Computed values

* VHfS2Se2, free-standing 2D crystal, -1% uniaxial strain along the shortest lattice vector: GGA-PBEsol net magnetization 0.18 μ_B/atom
* ordered In0.5Ga0.5Sb0.5As0.5 [P3m1]: GGA-PBEsol (remark: doubtful: it includes the strain energy of another functional's geometry) formation energy -0.14 eV per atom
* Ta2NbN3 [P-6], -1% biaxial strain in the (10-10) plane: PET-MAD-S 1.6 (machine-learned potential) strain energy per atom 4.396 meV/atom, average in-plane normal stress (+ tensile, − compressive) -5.899 GPa
* ordered GeS0.25Se0.25Te0.5, free-standing 2D crystal, +1% equibiaxial in-plane strain: GGA-PBE electron band mass 0.20 m₀
* YAlO3 [R-3c]: r2SCAN meta-GGA mean atomic volume 10.1 A^3/atom; vs measured: YAlO3 (P63/mmc): volume 12.34 Å³/atom (diffraction)
* CeNi4Cd [F-43m], uniaxial strain ε = -1.5% along [001]: GGA-PBE crystal density 9.127 g/cm^3, nearest-neighbor distance averaged over all atoms 2.618 Å, minimum first-shell coordination distance d_min of Cd 2.903 Å, distance from cadmium to the furthest atom in its first coordination sphere 3.065 Å, strain averaged over the two transverse directions 0.562 %
* YSc3In2N6 [Cm], uniaxial strain ε = -0.75% along [100]: GGA-PBE calculated E_gap 0.98 eV
* TaNbMoP3 [Amm2]: r2SCAN meta-GGA a-axis length 6.530 Å, lattice parameter b 3.293 Å, length of lattice vector c 17.17 Å, crystal density 8.325 g/cm^3, nearest-neighbor distance averaged over all atoms 2.492 Å, minimum first-shell coordination distance d_min of Nb 2.520 Å
* RbYOSe [Pmm2]: GGA-PBEsol (remark: without LO-TO splitting) highest Γ-point phonon frequency 414 cm^-1
* ScCu3In2O6 [C2/m], +1.2% (001) biaxial strain: MACE-MPA-0 (machine-learned potential) strain energy per atom 2.036 meV/atom, average in-plane normal stress (+ tensile, − compressive) 1.902 GPa
* BiSbTe3 [R3m], +1.5% uniaxial strain along [11-20], other dimensions held: PBE+D3(BJ) (remark: doubtful: the gap is so narrow that the bands may be crossed or inverted) calculated E_gap 0.06 eV
* ordered Na0.5Li0.5NbO3 [R3], +1% (0001) biaxial strain: GGA-PBE direction-averaged hole mass mh (harmonic mean) 2.764 m₀
* Ag3In4 [I4/mmm], +1.5% uniaxial strain along [001]: GGA-PBEsol mean atomic volume 21.4 A^3/atom
* TaW2MoS8 [Pmm2], uniaxial strain ε = +2.4% along [100]: r2SCAN meta-GGA electronic DOS in a window of about ±0.4 eV centered on the Fermi energy 0.212 states/eV per atom
* SnZn3O4 [C2/m]: DFT-LDA electron band mass 0.50 m₀
* MnSe2 [Pa-3]: GGA-PBEsol net magnetization 0.35 μ_B/atom; vs measured: MnSe2 (P-3m1): saturation moment per atom 1.3 μB (monolayer, film, approximate, MBE-grown on GaSe-seeded GaAs)